Computed values

Calculations on Cu<sub>2</sub>HgGeS<sub>4</sub> [Pmn2<sub>1</sub>, No. 31] (under 12 GPa pressure) with HSE06 yield a lattice constant a of 7.440 Å, a lattice constant b of 6.252 Å, a lattice constant c of 6.122 Å, a density of 6.163 g/cm³ and a mean distance to the nearest neighbour of 2.215 Å. Experimentally, Cu2HgGeS4 (Pmn21) has a = 7.688, b = 6.556, c = 6.314 Å (X-ray powder diffraction, on the paper's own axes). Experimentally, Cu2HgGeS4 (high-temperature orthorhombic, Pmn21) at ambient pressure has a density of 5.5185 g/cm³ (calculated from X-ray cell).
Calculations on CdGd<sub>3</sub>O [R-3m, No. 166] (-3% axial strain in the [0001] direction) with PBEsol yield a lattice constant a of 6.793 Å, a lattice constant c of 8.050 Å, a density of 9.294 g/cm³, a mean distance to the nearest neighbour of 2.565 Å, a shortest distance from Cd to its first shell of neighbours of 3.323 Å and a longest distance from Cd to its first shell of neighbours of 3.397 Å.
Calculations on H-type lanthanum pyrosilicate (+0.8% axial strain in the [010] direction) with r²SCAN yield a lattice constant a of 6.813 Å, a lattice constant b of 6.930 Å, a lattice constant c of 12.50 Å, a density of 5.061 g/cm³, a mean distance to the nearest neighbour of 1.765 Å and a shortest distance from O to its first shell of neighbours of 1.600 Å. Measurements on La2Si2O7 (P-1) find a = 6.811, b = 6.866, c = 12.502 Å (single crystal, single-crystal diffraction, on the paper's own axes). Measurements on unstrained La2Si2O7 (type G (pseudo-orthorhombic, P21/n), P21/c) find a density of 4.61 g/cm³ (powder, 293 K, pycnometer).
Calculations on SnPtO<sub>4</sub> [Cmmm, No. 65] (biaxial ε<sub>∥</sub> = -0.75%, (100) plane) with r²SCAN yield a lattice constant a of 6.557 Å, a lattice constant b of 6.550 Å, a lattice constant c of 3.174 Å, a density of 9.204 g/cm³, a mean distance to the nearest neighbour of 2.005 Å and a shortest distance from Pt to its first shell of neighbours of 1.993 Å.
With PBEsol, we obtain for TiMo<sub>2</sub>TaSi<sub>4</sub> [Pmm2, No. 25] a lattice constant a of 3.088 Å, a lattice constant b of 7.957 Å, a lattice constant c of 4.771 Å, a density of 7.552 g/cm³ and a mean distance to the nearest neighbour of 2.585 Å.
Calculations on Y<sub>3</sub>TiCo<sub>8</sub> [R3m, No. 160] with PBEsol yield a lattice constant a of 4.908 Å, a lattice constant c of 24.03 Å, a density of 7.810 g/cm³ and a mean distance to the nearest neighbour of 2.554 Å.
Calculations on Ti2Co6B [Fm-3m] with r²SCAN yield a lattice constant a of 7.296 Å, a density of 7.870 g/cm³ and a mean distance to the nearest neighbour of 2.061 Å.
Calculations on La<sub>3</sub>YAu<sub>4</sub>Ge<sub>4</sub> [C2/m, No. 12] with r²SCAN yield a lattice constant a of 18.05 Å, a lattice constant b of 4.449 Å, a lattice constant c of 7.713 Å, a density of 9.390 g/cm³, a mean distance to the nearest neighbour of 2.774 Å and a β of the conventional cell of 115.3 °.
With r²SCAN, we obtain for MoWCo<sub>4</sub>Ni<sub>2</sub> [Cmmm, No. 65] (biaxial ε<sub>∥</sub> = +1.2%, (010) plane) a lattice constant a of 5.164 Å, a lattice constant b of 6.899 Å, a lattice constant c of 5.165 Å, a density of 11.42 g/cm³, a mean distance to the nearest neighbour of 2.512 Å and a shortest distance from Mo to its first shell of neighbours of 2.511 Å.
Calculations on Mo2As3 [C2/m] with r²SCAN yield a lattice constant a of 13.39 Å, a lattice constant b of 3.278 Å, a lattice constant c of 9.659 Å, a density of 7.940 g/cm³, a mean distance to the nearest neighbour of 2.508 Å and a β of the conventional cell of 124.7 °. In experiments on it, b = 3.235, c = 9.643 Å (quoted from ICSD 43184, on the paper's own axes).
Calculations on Y3C2 [R-3m] (+0.8% biaxial strain in the (11-20) plane) with r²SCAN yield a lattice constant a of 3.651 Å, a lattice constant c of 28.43 Å, a density of 4.437 g/cm³, a mean distance to the nearest neighbour of 2.436 Å, a shortest distance from C to its first shell of neighbours of 2.386 Å and a longest distance from C to its first shell of neighbours of 2.656 Å.
With r²SCAN, we obtain for LuIrAl [P-62m, No. 189] (biaxial ε<sub>∥</sub> = -3.6%, (0001) plane) a lattice constant a of 6.677 Å, a lattice constant c of 4.195 Å, a density of 12.12 g/cm³, a mean distance to the nearest neighbour of 2.664 Å, a shortest distance from Ir to its first shell of neighbours of 2.606 Å and a longest distance from Ir to its first shell of neighbours of 2.904 Å.
With HSE06, we obtain for barium zinc oxide [P3<sub>1</sub>21, No. 152] (+2% axial strain in the [0001] direction) a lattice constant a of 5.857 Å, a lattice constant c of 6.867 Å, a density of 5.730 g/cm³, a mean distance to the nearest neighbour of 2.114 Å, a shortest distance from Zn to its first shell of neighbours of 1.937 Å and a longest distance from Zn to its first shell of neighbours of 2.037 Å. Measurements on unstrained BaZnO2 (hexagonal, distorted low-quartz type, P3121) find a = 5.927 Å.
Calculations on C<sub>3</sub>H<sub>12</sub>InN [R3m, No. 160] (under 3 GPa pressure) with HSE06+D3 yield a lattice constant a of 8.747 Å, a lattice constant c of 6.569 Å, a density of 2.025 g/cm³, a mean distance to the nearest neighbour of 1.259 Å and a mean distance from the In site to its 3 nearest neighbours of 1.713 Å.
With r²SCAN, we obtain for TiIr<sub>7</sub> [Fm-3m, No. 225] a lattice constant a of 7.709 Å, a density of 20.20 g/cm³ and a mean distance to the nearest neighbour of 2.725 Å.
Calculations on Mg<sub>4</sub>Pt<sub>2</sub>GaSn [P-6m2, No. 187] (-0.5% axial strain in the [1-100] direction) with r²SCAN yield a lattice constant a of 4.477 Å, a lattice constant c of 8.537 Å, a density of 7.544 g/cm³, a mean distance to the nearest neighbour of 2.673 Å, a shortest distance from Pt to its first shell of neighbours of 2.582 Å and a longest distance from Pt to its first shell of neighbours of 3.015 Å.
With PBEsol, we obtain for LaY<sub>2</sub>Fe<sub>9</sub> [R-3m, No. 166] a lattice constant a of 5.032 Å, a lattice constant c of 24.01 Å, a density of 7.753 g/cm³ and a mean distance to the nearest neighbour of 2.560 Å.
Calculations on C6H18F2N2Pd [C2/m] with r2SCAN+rVV10 yield a lattice constant a of 8.205 Å, a lattice constant b of 7.331 Å, a lattice constant c of 7.282 Å, a density of 2.001 g/cm³, a mean distance to the nearest neighbour of 1.172 Å and a β of the conventional cell of 95.53 °.
Calculations on Pb<sub>3</sub>Sb<sub>2</sub>O<sub>8</sub> [C2/m, No. 12] (biaxial ε<sub>∥</sub> = -1.5%, (001) plane) with r2SCAN+rVV10 yield a lattice constant a of 10.82 Å, a lattice constant b of 6.366 Å, a lattice constant c of 7.959 Å, a density of 8.034 g/cm³, a mean distance to the nearest neighbour of 2.026 Å and a shortest distance from Sb to its first shell of neighbours of 1.902 Å. As measured, unstrained Pb3Sb2O8 (monimolite, Fd-3m) has a density of 6.58 g/cm³ (293 K).
With PBEsol, we obtain for Fe<sub>2</sub>CrCSn [P4/mmm, No. 123] (biaxial ε<sub>∥</sub> = +2%, (001) plane) a lattice constant a of 3.911 Å, a lattice constant c of 3.838 Å, a density of 8.324 g/cm³, a mean distance to the nearest neighbour of 2.098 Å, a shortest distance from Cr to its first shell of neighbours of 1.919 Å and a longest distance from Cr to its first shell of neighbours of 1.919 Å.
Calculations on C4Si [R3m] (-1.2% uniaxial strain along [0001]) with r²SCAN yield a lattice constant a of 2.772 Å, a lattice constant c of 33.83 Å, a density of 3.368 g/cm³, a mean distance to the nearest neighbour of 1.600 Å, a shortest distance from Si to its first shell of neighbours of 1.757 Å and a longest distance from Si to its first shell of neighbours of 1.868 Å.
Calculations on HfSSe [C2/m] with r2SCAN+D3(BJ) yield a lattice constant a of 24.98 Å, a lattice constant b of 3.683 Å, a lattice constant c of 6.368 Å, a density of 6.757 g/cm³, a mean distance to the nearest neighbour of 2.574 Å and a β of the conventional cell of 103.7 °.
With PBEsol, we obtain for CoPtCu<sub>5</sub> [Cm, No. 8] (biaxial ε<sub>∥</sub> = -1%, (001) plane) a lattice constant a of 10.84 Å, a lattice constant b of 2.585 Å, a lattice constant c of 6.263 Å, a density of 11.56 g/cm³, a mean distance to the nearest neighbour of 2.494 Å and a shortest distance from Pt to its first shell of neighbours of 2.569 Å.
Calculations on ScBi3Sb2Te9 [P3m1] (+0.5% uniaxial strain along [11-20]) with HSE06+D3 yield a lattice constant a of 4.298 Å, a lattice constant c of 30.93 Å, a density of 6.907 g/cm³, a mean distance to the nearest neighbour of 3.015 Å, a shortest distance from Te to its first shell of neighbours of 2.869 Å and a longest distance from Te to its first shell of neighbours of 3.287 Å.
With r²SCAN, we obtain for naldrettite (Pd<sub>2</sub>Sb) a lattice constant a of 3.451 Å, a lattice constant b of 17.56 Å, a lattice constant c of 6.965 Å, a density of 10.53 g/cm³ and a mean distance to the nearest neighbour of 2.669 Å. Measurements on it find a = 3.366, b = 17.523, c = 6.929 Å (powder X-ray diffraction, on the paper's own axes) and a density of 10.694 g/cm³ (naldrettite, calculated from X-ray cell).
With r²SCAN, we obtain for RhAgP<sub>2</sub>O<sub>8</sub> [C2/m, No. 12] (biaxial ε<sub>∥</sub> = +2%, (001) plane) a lattice constant a of 8.127 Å, a lattice constant b of 5.312 Å, a lattice constant c of 6.832 Å, a density of 4.522 g/cm³, a mean distance to the nearest neighbour of 1.617 Å and a shortest distance from O to its first shell of neighbours of 1.505 Å.
Calculations on Rb<sub>2</sub>CrV<sub>4</sub>O<sub>13</sub> [C2, No. 5] with PBE+U yield a lattice constant a of 11.21 Å, a lattice constant b of 11.48 Å, a lattice constant c of 7.929 Å and a β of the conventional cell of 135.0 °.
With HSE06, we obtain for Na2AlH5 [P4/mmm] a lattice constant a of 5.352 Å, a lattice constant c of 3.394 Å, a density of 1.332 g/cm³, a mean distance to the nearest neighbour of 1.927 Å, a shortest distance from H to its first shell of neighbours of 1.697 Å and a longest distance from H to its first shell of neighbours of 1.733 Å.
Calculations on NbRh5 [Cmmm] (-1.6% biaxial strain in the (010) plane) with r²SCAN yield a lattice constant a of 3.792 Å, a lattice constant b of 11.69 Å, a lattice constant c of 3.804 Å, a density of 11.96 g/cm³, a mean distance to the nearest neighbour of 2.684 Å and a shortest distance from Nb to its first shell of neighbours of 2.685 Å.
With HSE06+D3, we obtain for LiCdI<sub>3</sub> [C2/m, No. 12] (-1.6% axial strain in the [100] direction) a lattice constant a of 14.43 Å, a lattice constant b of 4.332 Å, a lattice constant c of 12.07 Å, a density of 4.413 g/cm³, a mean distance to the nearest neighbour of 2.804 Å and a shortest distance from Li to its first shell of neighbours of 2.828 Å.
Calculations on Mn<sub>3</sub>Al<sub>5</sub> [Cmmm, No. 65] (biaxial ε<sub>∥</sub> = -0.75%, (001) plane) with PBEsol yield a lattice constant a of 7.475 Å, a lattice constant b of 7.517 Å, a lattice constant c of 3.788 Å, a density of 4.677 g/cm³, a mean distance to the nearest neighbour of 2.586 Å and a shortest distance from Mn to its first shell of neighbours of 2.544 Å.
Calculations on Sc<sub>6</sub>Bi<sub>2</sub>SbTe<sub>3</sub> [C2/m, No. 12] (biaxial ε<sub>∥</sub> = -1.5%, (001) plane) with r²SCAN yield a lattice constant a of 7.171 Å, a lattice constant b of 12.38 Å, a lattice constant c of 7.345 Å, a density of 6.419 g/cm³, a mean distance to the nearest neighbour of 2.914 Å and a shortest distance from Bi to its first shell of neighbours of 2.947 Å.